DFT results

[MGGAC] R-Nb2O5 (C2/m), -1.5% biaxial strain in the (100) plane: theoretical band gap = 2.9 eV [lab value: unstrained Nb2O5 (phase not stated): band gap = 3.49 eV (approximate)]
[hybrid DFT (HSE06)] ZnNiPtTi (I-4m2): theoretical band gap = 0.0 eV
[rSCAN] LiICl₂ (P6₃/mmc): hole mass (harmonic mean over directions) = 0.921 m_e
[DFT (r2SCAN)] CdH₁₂TeO₉ (R3): bulk modulus = 34 GPa
[DFT (PBEsol)] In2GaSbAs4 (I-42m): volume = 28 Å³/atom
[DFT (LDA)] CoPd₂NbSi₄ (Pm), at the lattice parameters of ZrPd₂CoSi₄: density of states within about 0.2 eV of the Fermi level = 0.369 states/eV per atom
[DFT (PBEsol)] FeCo2Ni2 (R3m), -0.75% biaxial strain in the (0001) plane: magnetic moment = 1.3 μB/atom
[DFT (PBEsol)] SnCoMnTi (F-43m): density of states within about 0.2 eV of the Fermi level = 0.306 states/eV per atom, mean Fermi velocity = 1.520 10⁵ m/s, shear modulus (Hill average) = 104.8 GPa, Young's modulus (Hill average) = 267.3 GPa, elastic constant C11 = 332.8 GPa, elastic constant C12 = 130.7 GPa
[GLLB-SC] Li₂Sr₂STeF₂ (P4mm): theoretical band gap = 4.4 eV
[DFT (PBEsol)] VMgO₃ (R-3), in the ferromagnetic phase: density of states within about 0.4 eV of the Fermi level = 0.499 states/eV per atom, spin polarisation near the Fermi level = 95.07 %, largest spin moment on one atom = 0.810 μB
[hybrid DFT (HSE06)] Mg₂Cd₅Te₇ (R3m), under uniaxial strain of -2.4% in the [0001] direction: theoretical band gap = 1.8 eV
[DFT (PBEsol)] HgTe (P63/mmc): volume = 34 Å³/atom [lab value: HgTe (F-43m): volume = 33.50 Å³/atom (diffraction)]